r2SCAN+rVV10 predicts that Mg4SnSe5 [Immm] has a mean electron mass of 0.31 m_e.

PET-MAD-S 1.6 (machine-learned potential) gives In5GaAs3P3 [P3m1, trigonal] an energy of formation of -0.38 eV/atom.

MACE-MPA-0 (machine-learned potential) gives GaAl4PSb4 [R3m, rhombohedral] ((0001)-plane biaxial strain: +2%) a lowest optical phonon at the zone centre (negative if imaginary) of 36.92 cm⁻¹.

PBEsol+DMFT predicts that NaRhSe2 [R-3m] has a largest lasting moment of a d shell in the paramagnet of 0.000 μB and a largest instantaneous moment of a d shell of 1.164 μB.

PET-OMat-S (machine-learned potential) predicts that Mg4Zn3O7 [I4/mmm, tetragonal] has a lowest optical phonon at the zone centre (negative if imaginary) of 87.10 cm⁻¹, a mean lattice thermal conductivity at 300 K of 7.532 W/(m K), a lattice thermal conductivity across the c axis at 300 K of 8.813 W/(m K) and a mean lattice thermal conductivity at 300 K with a single isotope of each element of 7.646 W/(m K).

rev-vdW-DF2 gives LiCaCl3 [R3c, rhombohedral] an energy of formation of -2.37 eV/atom.

Experiment gives V (Im-3m) a volume of 13.88 Å³/atom (diffraction). PBEsol gives hcp V [P63/mmc] a volume of 13.3 Å³/atom.

r²SCAN predicts that ordered Ta0.5Nb0.5Mo [P4/mmm, tetragonal] has an energy of formation of -0.17 eV/atom.

PET-OMat-S (machine-learned potential) gives SrInAs [P3m1] an energy of formation of -0.69 eV/atom.

PET-OMat-S (machine-learned potential) predicts that Y10PN [P2/m, monoclinic] ((001)-plane biaxial strain: +2%) has an energy relative to the unstrained cell of 7.259 meV/atom and a mean in-plane stress, positive in tension of 1.971 GPa.

In the lab, unstrained Cu2GeS3 (tetragonal ZnS-type) shows a density of 4.43 g/cm³ (X-ray). r²SCAN gives copper germanium sulphide [Imm2, orthorhombic] (under uniaxial strain of -1.5% in the [010] direction) a lattice constant a of 3.750 Å, a lattice constant b of 10.94 Å, a lattice constant c of 5.321 Å, a density of 4.503 g/cm³, a mean distance to the nearest neighbour of 2.242 Å and a shortest distance from Cu to its first shell of neighbours of 2.269 Å.

PBEsol+DMFT gives D03 Fe3Ga [Fm-3m, cubic] (pressure: 2 GPa) a largest lasting moment of a d shell in the paramagnet of 2.336 μB and a largest instantaneous moment of a d shell of 2.619 μB.

As measured, In2O3 (R-3c) at ambient pressure has a volume of 12.61 Å³/atom (diffraction). LC-ωPBE+SOC gives In2O3 [P63/mmc] (at 2 GPa) a volume of 12.9 Å³/atom.

PET-OMat-S (machine-learned potential) gives LaY3GePTe2 [Pm, monoclinic] an energy of formation of -1.43 eV/atom.

AM05 gives Sr3NbSn2O9 [P-3m1, trigonal] a density of states within about 0.4 eV of the Fermi level of 0.245 states/eV per atom.

vdW-DF2 predicts that Co4Ni4AsP3 [I4mm, tetragonal] has a calculated band gap of 0.00 eV.

HSE06 gives LaAu2Cd2 [Fmmm, orthorhombic] a volume of 23.7 Å³/atom.

LDA gives BeZn3S4 [P-43m] (+0.8% uniaxial strain along [001]) a calculated smallest direct gap of 2.815 eV.

PBEsol predicts that ordered Ba2Sb0.5P0.5 [P4/mmm, tetragonal] (in the unit cell of Ba4AsP) has a resistivity times mean free path, ρλ (along c) of 37.17 10⁻¹⁶ Ω m².

r2SCAN+rVV10 gives SnMo2S5Se [Cm, monoclinic] ((001)-plane biaxial strain: -3%) a lowest optical phonon at the zone centre (negative if imaginary) of 79.44 cm⁻¹.

PBEsol gives Ba2N2Te [C2/m] a volume of 26.7 Å³/atom.

PBEsol predicts that AgSnSb [P3m1, trigonal] has a bulk modulus of 67 GPa.

As measured, MoTe2 (P63/mmc) has a band gap of 1.0 eV (indirect, bulk). HSE06 predicts that 2H-MoTe2 [P63/mmc] has a calculated band gap of 1.20 eV.

r²SCAN predicts that In4Au4BiSb3 [P-43m, cubic] has a density of 9.866 g/cm³, a mean distance to the nearest neighbour of 2.900 Å, a lattice constant a of 6.743 Å and a mean distance from the Au site to its 8 nearest neighbours of 2.920 Å.

PET-OMat-S (machine-learned potential) gives MoSi2-type Au2Al [I4/mmm, tetragonal] (under uniaxial strain of -0.8% in the [110] direction) a volume of 16.7 Å³/atom.

MACE-MPA-0 (machine-learned potential) predicts that SrAlGaB2O7 [R3, rhombohedral] has a lowest optical phonon at the zone centre (negative if imaginary) of 34.98 cm⁻¹.

HSE06 gives Cd4SnSSe4 [R3m] a volume of 23.3 Å³/atom.

r2SCAN+SOC predicts that Pd2Ge [P4/nmm, tetragonal] has a volume of 15.5 Å³/atom.

r2SCAN+rVV10 gives ordered WSe1.5Te0.5 [P3m1, trigonal] ((0001)-plane biaxial strain: -3%) a volume of 20.8 Å³/atom.

mBJ predicts that YSc2AlN4 [Pmmm, orthorhombic] has a hole mass (harmonic mean over directions) of 0.433 m_e.

r²SCAN predicts that Mg5ZnO6 [P-6m2, hexagonal] (pressure: 8 GPa) has a volume of 10.5 Å³/atom.

optB88-vdW predicts that Ba2ZrTiN4 [I-4, tetragonal] has an energy of formation of -1.49 eV/atom.